| Crystal | Symmetry | Method | Total (electronic + ionic) dielectric constant | lab value |
|---|---|---|---|---|
| LiF | Fm-3m, #225 | LDA | 8.2 | static permittivity 9 (cubic) |
| α-CsCl | Pm-3m | r2SCAN+D3 | 7.0 | static permittivity 7.2 (table mostly at 300 K) |
| β-PbF2 | - | PBEsol | 29.3 | static permittivity 29.3 (cubic, temperature doubtful, printed as about 20 K) |
| LiCuVO4 | Imma, #74 | r2SCAN, with HSE06's ε∞ | 11.8 | static permittivity 7.4 (single crystal, along a, 2 K, linear background of quasi-static polarisation loops) |
| K2CrO4 | Pnma, #62 | PBE0 | 8.8 | static permittivity 7.3 (298 K, at 60 MHz) |
| scheelite-type KIO4 | - | B3LYP | 5.9 | static permittivity 5.09 (scheelite structure, polycrystal, 298 K) |
| KTA (KTiO(AsO4)) | - | r2SCAN+D4 | 19.0 | static permittivity 18 |
| chalcopyrite ZnGeP2 | I-42d, #122 | PBE | 14.1 | static permittivity 11.48 (chalcopyrite) |